Calculated properties

| Formula | Space group | System | observed | Theory | Remark | Result |
|---|---|---|---|---|---|---|
| monoclinic La2ScInO6 (010) | P2_1/c, no. 14 | 11.7 Å film | - | DFT (PBEsol) | - | average distance from each atom to its closest neighbor 2.132 Å; separation of the film's two opposite outermost atomic planes 10.56 Å; closest atom–atom distance 1.979 Å |
| monoclinic InGa3O6 | Cm, no. 8 | neutral In-on-Ga antisite (InGa) (site 2 of 3), 30-atom cell, from the pure elements | - | DFT (PBE) | - | defect formation energy 1.38 eV |
| hexagonal TiMoS2Te2 | P-6m2, no. 187 | substitutional Bi on the Mo site (BiMo), 25% Bi | - | r2SCAN meta-GGA | - | density of states within about 0.4 eV of the Fermi energy 0.513 states/eV per atom |
| body-centered cubic V | - | neutral H interstitial defect (H(i)), 32-atom cell | - | LAK | - | density of states within about 0.4 eV of the Fermi energy 1.442 states/eV per atom |
| tetragonal CsK (101) | P4/mmm, no. 123 | 11.7 Å film | - | PBEsol+D3(BJ) | - | γ_surf 0.14 J m-2 |
| CuPt-ordered AlGaAs2 (11-20) | R3m, no. 160 | 6.1 Å film | - | HSE06@PBE | - | theoretical lowest direct bandgap 1.114 eV |
| cubic La4BiSb3 | Pm-3m, no. 221 | - | - | DFT (PBE) | - | a-axis lattice constant 6.572 Å |
| monoclinic TiNbSi4 | P2_1/m, no. 11 | - | - | DFT (PBEsol) | - | closest atom–atom distance 2.410 Å |
| monoclinic MoAs2 (100) | C2/m, no. 12 | 15.8 Å film | - | DFT-LDA | - | density of states within about 0.2 eV of the Fermi energy 0.518 states/eV per atom |
| trigonal Ga2AlSb3 | P3m1, no. 156 | substitutional Zn on the Al site (ZnAl), 1 in 4 | - | DFT (PBE) | - | a-axis lattice constant 4.384 Å; lattice constant c 10.78 Å; average distance from the dopant site to its 4 nearest neighbors 2.651 Å; per-atom volume change ΔV/V0 -0.652 % |
| hexagonal La2O2S | - | - | formation enthalpy = -1724 kJ/mol (powder, average of compiled experimental values) | SevenNet-l3i5 (machine-learned potential) | - | E_form -3.20 eV/atom |
| monoclinic MgZn2Cd2O5 | Cm, no. 8 | - | - | PBE+D3 | doubtful: it includes the strain energy of another functional's geometry | E_form -1.48 eV/atom |